Simulation summary

DFT (PBE) gives tetragonal PrCo2Ge2 (I4/mmm) an average volume per atom of 17 Å³/atom.

r2SCAN+rVV10 predicts that monoclinic Cs2PbBrF5 (Cm) has an average volume per atom of 24 Å³/atom.

DFT (PBE) gives cubic RhAl3 (Pm-3m) an average volume per atom of 15 Å³/atom.

hybrid DFT (HSE06) predicts that rhombohedral CrTaV2O6 (R3) has an average volume per atom of 11 Å³/atom.

DFT (PBE) gives tetragonal Li2Ta3Os2Al (I-42d) (without spin polarization) an average volume per atom of 15 Å³/atom.

DFT (r2SCAN) gives half-Heusler ScPdBi an average volume per atom of 23 Å³/atom.

rev-vdW-DF2 predicts that MoSBr (F-43m) has an average volume per atom of 20 Å³/atom.

r2SCAN0 gives monoclinic lithium hafnate (Li2HfO3) (C2/c) an average volume per atom of 10 Å³/atom.

DFT (PBE) predicts that L12 FePd3 has an average volume per atom of 15 Å³/atom.

r2SCAN+U predicts that tetragonal Na2AlMoF6 (I4/mmm) has an average volume per atom of 15 Å³/atom.

DFT (r2SCAN) gives cubic LiEuCdIn (F-43m) an average volume per atom of 23 Å³/atom.

DFT (r2SCAN) predicts that trigonal ordered Ta1.5Nb0.5GaC (P3m1) has an average volume per atom of 14 Å³/atom.

DFT (r2SCAN) gives orthorhombic NaTlS2 (Fdd2) an average volume per atom of 24 Å³/atom.

Measurements on Na2W2O7 (Cmce) find a volume of 14.36 Å³/atom (diffraction). DFT (PBE) gives Na2W2O7 (C2/m) an average volume per atom of 16 Å³/atom.

As measured, YBO3 (Cmcm) has a volume of 10.89 Å³/atom (diffraction). DFT (r2SCAN) predicts that rhombohedral yttrium borate (YBO3) (R32) has an average volume per atom of 12 Å³/atom.

DFT (r2SCAN) predicts that tetragonal LiCaN (P42/mmc) has an average volume per atom of 15 Å³/atom.

r2SCAN+rVV10 predicts that monoclinic RbBi2F7 (C2/m) has an average volume per atom of 17 Å³/atom.

r2SCAN0 gives tetragonal ordered K0.5Na0.5F (P4/nmm) an average volume per atom of 17 Å³/atom.

DFT (r2SCAN) gives hexagonal WMnAl4 (P6422) an average volume per atom of 15 Å³/atom.

r2SCAN+rVV10 predicts that RbHg2Br5 (P21/m) has an average volume per atom of 33 Å³/atom.

DFT (r2SCAN) gives orthorhombic LaNb2VO6 (Amm2) an average volume per atom of 13 Å³/atom.

r2SCAN+rVV10 gives rhombohedral FeTiN2 (R-3m) (without spin polarization) an average volume per atom of 8 Å³/atom.

DFT (r2SCAN) gives ScOCl (Pmmn) an average volume per atom of 19 Å³/atom.

DFT (r2SCAN) gives orthorhombic CsAcCdTe3 (Cmcm) an average volume per atom of 43 Å³/atom.